DFT results

MnZnO2 (P3m1) (-3% biaxial strain in the (0001) plane) was studied in DFT (PBE), where its net magnetic moment μ equals 1.24 μB/atom. Within MACE-MPA-0 (machine-learned potential), Li6NiPb2 (P-62m) is found to have a formation energy per atom of -0.11 eV per atom. Within LDA (VWN), 3R-TaS₂ (initial space group R3m, form 1) (remark: doubtful: it includes the strain energy of another functional's geometry) is found to have a ΔE relative to 2H of 5.33 meV per atom. trigonal CoCuAl (P3m1) was studied in EAM (force field) (remark: doubtful: it relaxed to a cell whose proportions differ from the given one's by over 8%), where its min. optical phonon freq. at Γ (imag. as negative) equals 88.87 cm-1. rhombohedral LaYAl₂O₆ (R32) was studied in LAK (remark: doubtful), where its hole eff. mass (directional harmonic avg.) equals 1.062 m0. Within DFT (PBE), rhombohedral Hf₂CSi (R-3m) (under an applied pressure of 2 GPa) is found to have a mean density of states in a window of roughly ±0.2 eV centred on E_F of 0.351 states/eV per atom. cubic CaV₂O₆ (Fm-3m) was studied in HSEsol, where its calculated band gap equals 0.82 eV. rock-salt NiO was studied in rigid-ion Morse (force field) (remark: not the ground state; without LO-TO splitting), where its maximum zone-center phonon frequency (no LO-TO splitting) equals 356 cm-1. When it is measured, the highest zone-centre phonon is 399 cm⁻¹ (at room temperature, by infrared reflectivity, on a single crystal). Within DFT (PBE), Ge13C3 (Cm) is found to have a formation energy per atom of 0.44 eV per atom. 1T-WTe₂ (P-3m1) was studied in PET-MAD-S 1.6 (machine-learned potential) (remark: doubtful: it includes the strain energy of another functional's geometry), where its formation energy per atom equals 0.12 eV per atom. In the lab, WTe2 (Pmn21) shows a formation enthalpy of -38 kJ/mol (single crystal, 298.15 K, fluorine combustion calorimetry). SnFeGe (Ima2) (spins alternating (001) planes) was studied in DFT-LDA, where its net magnetic moment μ equals 0.00 μB/atom. Within r2SCAN meta-GGA, tetragonal HfO₂ (P4₂/mnm) (keeping the TiO₂ lattice) (remark: without LO-TO splitting) is found to have a maximum zone-center phonon frequency (no LO-TO splitting) of 1035 cm-1. Experiment gives unstrained HfO2 (P21/c) a highest zone-centre phonon of 773 cm⁻¹ (Raman scattering). Sn2SSe3 (P-3m1) (+3% biaxial strain in the (0001) plane) was studied in MACE-MPA-0+D3(BJ) (machine-learned potential), where its strain energy equals 16.23 meV per atom and its mean biaxial stress (tension positive) equals 3.281 GPa. Within r2SCAN+rVV10, V3Al (Pm-3n) (no spin) is found to have a mean density of states in a window of roughly ±0.2 eV centred on E_F of 1.822 states/eV per atom. orthorhombic Ni₈As₆BiSb (Fmm2) (-1.5% strain applied along the [001] axis) was studied in SevenNet-l3i5 (machine-learned potential), where its strain energy equals 0.801 meV per atom and its axial stress under uniaxial loading (tensile positive) equals -1.105 GPa. BaB2ZrO6 (R-3) (-1% biaxial strain in the (0001) plane) was studied in DFT (PBEsol), where its lattice strain Δd/d_0 of the (0001) planes equals 1.693 %. Sr2HfZrO6 (I4/m) (+0.8% biaxial strain in the (001) plane) was studied in r2SCAN meta-GGA, where its volume per atom equals 14.0 Å3/atom. Within DFT (PBE), SnSi4Ge5 (Cm) is found to have a volume per atom of 23.4 Å3/atom. orthorhombic TaCoB (Pmmn) was studied in DFT (PBE), where its largest local magnetic moment (spin contribution) equals 0.000 μB. tetragonal HfZrO₄ (I-4m2) (shear strain of +4.5% between the [110] and [001] directions) was studied in DFT (PBEsol), where its calculated lowest direct bandgap equals 4.267 eV. Within DFT (PBE), trigonal Sn₂PtS₆ (P-3m1) is found to have a calculated band gap of 0.57 eV. β-Sn3N4 (P63/m) was studied in SevenNet-0+D3(BJ) (machine-learned potential), where its elastic tensor component C44 equals 20.85 GPa, its Hill-averaged Poisson ratio equals 0.383, its hardness (Vickers, empirical estimate) equals 4.224 GPa, its polycrystalline longitudinal sound velocity equals 5.066 km s⁻¹, its v_t (polycrystal) equals 2.208 km s⁻¹ and its Debye temperature Θ_D from the average sound velocity equals 288.5 K. Experiment gives Sn3N4 (Fd-3m) a nanoindentation hardness of 13 GPa (polycrystal, load 0.003 N, nanoindentation). Within r2SCAN meta-GGA, trigonal Mg₃CdZn₂Se₆ (P3m1) is found to have a hole eff. mass (directional harmonic avg.) of 0.508 m0. Within PBE+U, GdRuSi3 (Pm-3m) is found to have a volume per atom of 16.5 Å3/atom. MoSeTe (P-3m1) (+1.5% biaxial strain in the (0001) plane, other dimensions held) was studied in DFT-LDA, where its calculated lowest direct bandgap equals 1.079 eV. Within PET-MAD-S 1.6 (machine-learned potential), orthorhombic Ga₂AsCl (Pmn2₁) is found to have a min. optical phonon freq. at Γ (imag. as negative) of 46.16 cm-1. TiVSi4 (F222) (-1% biaxial strain in the (100) plane) was studied in DFT-LDA, where its mean density of states in a window of roughly ±0.2 eV centred on E_F equals 0.312 states/eV per atom. monoclinic Pt₂Pd₂GeSi (Cm) was studied in rev-vdW-DF2, where its mean density of states in a window of roughly ±0.4 eV centred on E_F equals 0.329 states/eV per atom. Within PET-OMat-S (machine-learned potential), trigonal Zr₅HfCN₅ (P3m1) (+1.5% strain applied along the [1-100] axis) is found to have a volume per atom of 12.3 Å3/atom. Within MACE-MPA-0 (machine-learned potential), tetragonal CoCuAl₂ (P4mm) is found to have an elastic tensor component C11 of 109.5 GPa, an elastic tensor component C12 of 138.2 GPa, an elastic tensor component C13 of 97.17 GPa, an elastic tensor component C33 of 251.7 GPa and an elastic tensor component C44 of 87.28 GPa. rhombohedral Sc₃InN₄ (R-3m) (+3.6% [1-100] uniaxial strain, lateral dimensions fixed) was studied in DFT (PBEsol) (remark: doubtful), where its m_e* equals 0.42 m0. hexagonal ZrScInC (P-6m2) ((10-10) biaxial strain, ε = -3%) was studied in r2SCAN meta-GGA, where its volume per atom equals 17.7 Å3/atom.